Simulation summary

## As1 Tl1, (110)-oriented film, about 9 Å thick, with Bi for the outermost As
PBEsol results
density of states within about 0.2 eV of the Fermi level: 0.170 states/eV per atom

## Bi1 Sb1 Te3 [P2$_{1}$/m], two-dimensional crystal, 2 layers
HSE06@PBE results
ionization energy: 4.88 eV

## ordered In$_{0.4}$Ga$_{0.2}$Al$_{0.4}$As [Cm]
PBEsol results
mean electron mass: 0.04 m_e

## Ge1 Ni1 Pt1 [Pmmn], (100) facet, 5.6 Å film
vdW-DF-C09 results
work function: 4.88 eV

## C5 Ge1 Si5 Sn1 [R3], point defect $\mathrm{P_{Si}}$ (site 2 of 3), 1 in 10
r2SCAN results
substitution energy: 1.25 eV

## hexagonal-diamond Ge
HSE06 results
calculated band gap: 0.00 eV

## Hf1 O4 Sn1 [Cmmm], neutral point defect $\mathrm{Va_{Sn}}$, under +3% of biaxial strain in the (001) plane ({001} on the underlying tetragonal axes), 24-atom cell
PBE results
net spin moment of the cell: 3.998 μB
largest spin moment on one atom: 0.752 μB

## InOBr [Pmmn]
r2SCAN+D3(BJ) results
lattice constant a: 3.639 Å
lattice constant b: 4.067 Å
lattice constant c: 8.669 Å
observed: a = 3.611 Å (quoted from ICSD 24059, on the paper's own axes)